DFT results

mBEEF predicts that B4PAsBiSb [Pm] has a theoretical energy band gap of 0.61 eV. r2SCAN gives Fe-site Ag in Cl1 Fe1 Li1 Mo1 O4 [P21/m, no. 11] (1 of 4 replaced) a cell parameter a of 5.066 Å, a b-axis length of 6.954 Å, a length of lattice vector c of 7.113 Å, an average nearest-neighbor distance at the 4-coordinate dopant site of 2.333 Å and a per-atom volume change ΔV/V0 of 3.062 %. PBEsol gives P-site Si in Li1 Mn1 O5 P1 [P-1, no. 2] (1 of 4 replaced) (remark: doubtful) a theoretical largest gap near EF of 0.660 eV. HSEsol gives As substituting for P in Sr2Pd4PSb3 [P-4m2] (1 in 4) an average DOS within approximately ±0.4 eV of the Fermi level of 0.386 states/eV per atom. optB88-vdW gives Ag1 Al2 Pt1 Ti2 [P-6m2, no. 187] (remark: doubtful: it includes the strain energy of another functional's geometry) a ΔEf of -0.54 eV atom⁻¹. TM gives the (110) surface of SnGeO4 [I41md] (9.2 Å film) a valence band maximum below the vacuum level of 8.01 eV. r2SCAN gives Ti-site Sc in Al2 Cu2 Pd2 Ti1 Zr1 [P-4m2, no. 115] (1 of 4 replaced) a substitution energy E_sub of -0.49 eV. PBEsol predicts that Se-site Cl in S6 Se2 Sn3 Ti1 [R-3m, no. 166] (1 of 4 replaced) has a reflectivity R(λ = 589 nm) of 29.11 %, a refractive index n (λ = 589 nm) of 3.014, an absorption index k at 589 nm of 0.946, a refractive index n (λ = 193 nm) of 1.816 and an absorption index k at 193 nm of 2.294. HSE06 gives a neutral Al interstitial in Al3 Ge2 Sc3 Zn1 [P31m, no. 157] (27-site supercell, all Δμ = 0 relative to the elemental phases) (remark: doubtful: it includes the strain energy of another functional's geometry) a ΔEf of 3.96 eV. PBEsol gives the (10-11) Cu2 V1 surface [P6/mmm, no. 191] (10.0 Å thick) a surface formation energy of 2.25 J/m^2. rigid-ion Morse (force field) gives quartz-type germanium(IV) oxide an atomic volume of 16.6 Å³ per atom. Experiment gives it a volume of 13.53 Å³/atom (diffraction). PBEsol predicts that Mn-site Ni in Co3 Fe3 Mn1 Pt1 [P4mm, no. 99] (1 of 4 replaced) (remark: not the ground state) has an average DOS within approximately ±0.4 eV of the Fermi level of 1.268 states/eV per atom, a spin polarization ratio near the Fermi energy of -11.28 %, a cell spin magnetic moment of 59.13 Bohr magnetons and a highest spin magnetic moment among all atomic sites of 2.933 Bohr magnetons. r2SCAN gives S-site I (next to 2 Mo and 1 Ta) in a sheet of Mo1 S2 Se2 Ta1 (1 of 12 replaced) (remark: doubtful) a work function Φ of 5.62 eV. PET-OMat-S (machine-learned potential) gives Ba4SnSi3Ge4 [P1] a ΔEf of -0.44 eV atom⁻¹. PBEsol predicts that Sc-site W in scandium monosulphide [P63/mmc, no. 194] (1 of 16 replaced) has a substitution energy E_sub of 4.87 eV. rMS-RPBEl gives Y-site Te in scheelite-type yttrium vanadate [I41/a, no. 88] (1 of 4 replaced) a cell spin magnetic moment of 1 Bohr magnetons and a highest spin magnetic moment among all atomic sites of 0.935 Bohr magnetons. LDA predicts that the (10-10) Al1 Cu2 surface [P-3m1, no. 164] (7.1 Å thick) (remark: doubtful: the cells may differ in a second way, such as a distortion that only some of them made, so their differences needn't come from the stated change) has an average DOS within approximately ±0.2 eV of the Fermi level of 0.289 states/eV per atom. HSE06 gives a neutral Al-on-Y antisite in YScInAl [F-43m] (32-atom cell, from the pure elements) (remark: doubtful: it includes the strain energy of another functional's geometry) a ΔEf of 1.12 eV. PBEsol predicts that a film with its surfaces parallel to the (110) planes of Ca2 Y1 Zn3 (t ≈ 8 Å, outermost Ca atoms replaced with Sr) has a theoretical energy band gap of 0.00 eV. HSE06 predicts that the (0 1 0) Ag2 Se3 Sn1 surface [Fdd2, no. 43] (12.8 Å thick) has a valence band maximum below the vacuum level of 5.82 eV. r2SCAN predicts that vanadium-site Mn in L12 VPd3 (1 of 8 replaced) has a cell parameter a of 3.884 Å, an average nearest-neighbor distance at the 12-coordinate dopant site of 2.774 Å and a per-atom volume change ΔV/V0 of 0.281 %. PBEsol predicts that Al1 As4 Ga1 Si1 Zn1 [I-4, no. 82] has a speed of sound (longitudinal, polycrystalline) of 5.304 km/s, a transverse sound velocity vt of the polycrystalline aggregate of 3.035 km/s and a Debye temperature ΘD from the average sound velocity of 357.8 K. r2SCAN gives Ag substituting for Cu in Co7Cu [Fm-3m] (1 in 4) an average DOS within approximately ±0.4 eV of the Fermi level of 0.898 states/eV per atom, a spin polarization ratio near the Fermi energy of -71.01 %, a cell spin magnetic moment of 51.57 Bohr magnetons and a highest spin magnetic moment among all atomic sites of 1.948 Bohr magnetons. r2SCAN gives Bi substituting for Sb in Sc2AsSb [P63/mmc] (1 in 8) a substitution energy E_sub of 0.58 eV. PET-OMat-S+D3(BJ) (machine-learned potential) gives a neutral Se interstitial in Hf2 Se6 Sn1 [C2/m, no. 12] (27-site supercell, all Δμ = 0 relative to the elemental phases) a ΔEf of 1.32 eV. HSE06+D3(BJ) gives Br3 Ca4 Cl1 F2 H2 [Fmm2, no. 42] a GH of 23.52 GPa, a modulus of elasticity (Hill average) of 58.08 GPa, a highest Γ-point phonon frequency of the simulation cell of 1048 cm⁻¹, an enthalpy of mixing ΔH_mix from the P-4m2 end members Ca2HFBr2 and Ca2HFCl2 of 5.630 meV atom⁻¹ and a νH of 0.235. PBEsol predicts that the (1 1 0) B2 caesium hydride surface (10.5 Å thick) has a surface formation energy of 0.19 J/m^2. r2SCAN gives Pb4 Se1 Sn2 Te5 [C2/m, no. 12] an atomic volume of 33.1 Å³ per atom. TASK predicts that the (101) surface of Ag2CdI4 [I-42m] (5.7 Å film) has an E_vac − E_CBM of 2.51 eV. OFR2 gives Ca1 Cu2 O3 [Pmmn, no. 59] an average DOS within approximately ±0.4 eV of the Fermi level of 0.277 states/eV per atom. r2SCAN gives O-site S (site 3 of 3) in Ir3 O8 Sr2 [C2/m, no. 12] (1 of 16 replaced) (remark: doubtful) an average DOS within approximately ±0.4 eV of the Fermi level of 0.347 states/eV per atom. PBEsol predicts that AgPd11Cu4B2 [Pm] (close pair) (remark: doubtful: the cell isn't fully relaxed) has an average DOS within approximately ±0.4 eV of the Fermi level of 0.538 states/eV per atom and a pair association energy (negative favors association) of 0.040 eV.